Computed values

compound; space group; system; functional; remark; result; lab value
Pt4PbBi2Sb; Pmm2, #25; biaxially strained by +3% in the (001) plane; GGA-PBE; doubtful; E_strain 17.04 meV per atom; -
monoclinic Ni4B3; -; biaxially strained by +1% in the (001) plane; LDA; -; "average DOS within approximately ±0.4 eV of the Fermi level 0.422 states/eV per atom; E_strain 2.438 meV per atom; average in-plane stress (tensile positive) 4.765 GPa"; -
FeNi; Pm-3m, #221; -; EAM (force field); -; V/N 11.6 Å3/atom; FeNi (P4/mmm): volume = 11.49 Å³/atom (diffraction)
Ta4CN; P31m, #157; biaxially strained by +1% in the (0001) plane; SevenNet-0 (machine-learned potential); -; "E_strain 2.707 meV per atom; average in-plane stress (tensile positive) 3.134 GPa"; -
HgCdS2; P63mc; +2.25% shear strain between [0001] and [11-20]; Stillinger-Weber (force field); -; "E_strain 1.162 meV per atom; shear stress 0.655 GPa"; -
GeC3O8; C2, #5; uniaxial strain ∥ [100]: +1%; HSEsol; -; theoretical energy band gap 6.43 eV; -
YPd4B; P6/mmm; -; LAK; doubtful: it includes the strain energy of another functional's geometry; E_form -0.49 eV/atom; -
CoNiSi4; P4/nmm; -; GGA-PBE; -; V/N 13.2 Å3/atom; -
GaAlSe3; Pmn21; -; GGA-PBEsol; -; direction-averaged hole mass m_h (harmonic mean) 0.893 m₀; -
PbSi4C3Ge2; R3m, #160; -; LDA; -; average DOS within approximately ±0.2 eV of the Fermi level 0.221 states/eV per atom; -
Ag4FeCo3O8; R-3m; -; PBE+U; -; E_form -0.94 eV/atom; -
ordered Sn0.25Si0.75; P-4m2, #115; +1.8% shear deformation between [100] and [001]; MS2; -; theoretical lowest direct band-gap energy E_dir 0.854 eV; -
rocksalt ZrN; -; biaxially strained by -1.5% in the (001) plane; GGA-PBEsol; -; "volumetric mass density 7.581 g/cm³; average nearest-neighbor distance ⟨d_NN⟩ 2.243 Å; shortest Zr–neighbor distance in the first coordination shell 2.243 Å; maximum distance from Zr to its first-shell neighbors 2.291 Å; relative change in the (001) interplanar spacing 0.594 %"; unstrained ZrN (cubic, Fm-3m): density = 7.3 g/cm³ (293 K)
α-SnO; -; biaxially strained by +1% in the (001) plane; PBE+D3(BJ); -; "length of lattice vector a 3.875 Å; length of lattice vector c 4.726 Å; volumetric mass density 6.303 g/cm³; average nearest-neighbor distance ⟨d_NN⟩ 2.251 Å; shortest Sn–neighbor distance in the first coordination shell 2.251 Å; maximum distance from Sn to its first-shell neighbors 2.251 Å"; "unstrained SnO (romarchite, P4/nmm): a = 3.79, c = 4.83 Å; unstrained SnO (tetragonal, P4/nmm): density = 6.446 g/cm³ (273 K)"
TaC; R3m, #160; -; rev-vdW-DF2; -; "volumetric mass density 12.38 g/cm³; average nearest-neighbor distance ⟨d_NN⟩ 2.087 Å; length of lattice vector a 3.198 Å; length of lattice vector c 17.53 Å; mean bond length between the Ta site and its 3 nearest neighbours 2.107 Å"; TaC (face-centred cubic, Fm-3m): density = 14.3 g/cm³
ZrTi3O8; Immm; +1% biaxial strain in the (001) plane; r²SCAN; -; V/N 11.2 Å3/atom; -